Calculated properties

orthorhombic Y₃Co₃In (Cmcm) by GGA-PBEsol → volume 19.1 A^3/atom
hexagonal Sr₂In (P-62m) by WC → volume 38.5 A^3/atom
rhombohedral KAg₂PCl₆ (R3) by GGA-PBEsol → volume 27.0 A^3/atom
monoclinic C₄H₆N₆S₃ (C2/c) by SevenNet-0+D3(BJ) (machine-learned potential) → volume 11.0 A^3/atom
Zr5TaGe4 (P4/m), +1% biaxial strain in the (001) plane by PET-OMAD-S (machine-learned potential) → volume 18.6 A^3/atom
Sr2IrPt3In4 (P-4m2), at 6 GPa by GGA-PBEsol → volume 21.1 A^3/atom
B2 CoAl (Pm-3m) by GGA-PBEsol → volume 11.2 A^3/atom
tetragonal Zn₃Hg₂S₄Se (I-4m2) by LDA → volume 21.1 A^3/atom
cubic Ba₂LaCoO₆ (Fm-3m), +1% (001) biaxial strain by r²SCAN → volume 14.9 A^3/atom
hexagonal LiAgC₂ (P-6m2), +3% (0001) biaxial strain by HSE → volume 18.0 A^3/atom
ScOs2Ge2 (I4/mmm) by HSE → volume 16.9 A^3/atom
monoclinic TaPt₃Se₈ (C2/m), external pressure of 8 GPa by rVV10 → volume 20.2 A^3/atom
orthorhombic SbNO (I2₁2₁2₁), [001] axis strained uniaxially by -4.5% by PET-MAD-S 1.6 (machine-learned potential) → volume 20.2 A^3/atom
hexagonal Cr₂MoVN₄ (P-6m2), -1.5% (0001) biaxial strain by vdW-DF2 → volume 9.2 A^3/atom
cubic potassium tantalate by LDA → volume 12.2 A^3/atom [observed: volume = 12.69 Å³/atom (298 K, diffraction)]
AuAg (P21/m) by optPBE-vdW → volume 18.1 A^3/atom